First-principles data

Compound	Symmetry	Case	Theory	Remark	Average volume per atom [Å^3/atom]	observed
HfSeTe	No. 156	+3% biaxial strain in the (0001) plane	HSE06+D3(BJ)	-	27.2	-
NaSbSe2	No. 166	+1.5% biaxial strain in the (11-20) plane	PBEsol+D3(BJ)	-	25.1	-
ScIrPdIn	No. 119	-	PBEsol	-	16.6	-
ordered CuBS0.5Te0.5Se	No. 5	-	PET-MAD-S 1.6 (machine-learned potential)	-	17.3	-
ordered AlP0.8Sb0.2	No. 160	+0.5% biaxial strain in the (0001) plane	PBEsol	-	22.2	-
zinc-blende HgSe	F-43m	+2% biaxial strain in the (110) plane	PBEsol+D3	-	28.4	unstrained HgSe (F-43m): volume 28.07 Å³/atom (diffraction)
Pt2CoAl3	No. 123	-	r2SCAN+SOC	-	13.3	-
In2AlAs3	No. 186	-	r2SCAN+D3(BJ)-ATM	-	26.2	-
AuSbS3	Cmc21	-	r2SCAN+D3(BJ)	-	24.4	-
SnCdSeTe	No. 186	-	LDA	-	30.5	-
NaZnAsO4	I-4	-2% uniaxial strain along [100]	LDA	-	13.2	-
MgLuZn	No. 189	-	rMS-RPBEl	-	21.6	-
ordered Na0.25Li0.5K0.25I	No. 121	-	mBEEF	-	41.3	-
ZrNbZn	I4mm	-	HSE06	-	18.4	-
CsRbTe	No. 129	-	r2SCAN	-	55.9	-
ordered Mg0.5Hg0.5Se	No. 122	-	AM05	-	27.7	-
Cd4Hg2S3TeSe2	No. 8	-2.4% biaxial strain in the (001) plane	SevenNet-0 (machine-learned potential)	-	28.5	-
AuO2F6	No. 2	at 3 GPa	rVV10	-	12.0	AuO2F6 (P-1) at ambient pressure: volume 13.06 Å³/atom (diffraction)
nickel stannate	No. 161	-	rigid-ion Morse (force field)	not the ground state	11.1	-
Mg2ZnO3	No. 9	-	rigid-ion Morse (force field)	-	12.0	-
Rh4Zn3Al	No. 139	-	WC	-	13.2	-
CsPb2F5	I4/mmm	-	r2SCAN	-	19.4	-
Ti2TaCu3	Pmmm	-	HSE12s	doubtful: it relaxed to a cell whose proportions differ from the given one's by over 8%	14.6	-
ZrVRu2	No. 123	-	PBEsol	-	15.0	-
Lu3GeS2	P-3m1	-	r2SCAN+D3(BJ)-ATM+SOC	-	20.7	-
MgCu2SnSe3Te	No. 8	-	HSE06	-	25.7	-
ordered CaIn1.5Ga0.5Te4	No. 6	-	HSEsol	-	32.5	-
iron	No. 225	at 7.5 GPa	PBEsol	doubtful	9.6	Fe (Fm-3m) at ambient pressure: volume 11.58 Å³/atom (diffraction)
Zn2ScIn3O8	No. 166	-	HSE06	-	12.5	-
ordered MgSn0.5Si0.5P2	No. 82	-	r2SCAN	-	22.9	-
ordered In0.25Ga0.75Sb	No. 160	-	LDA	-	29.3	-
Y4ZnGa3	No. 123	-	r2SCAN	-	22.6	-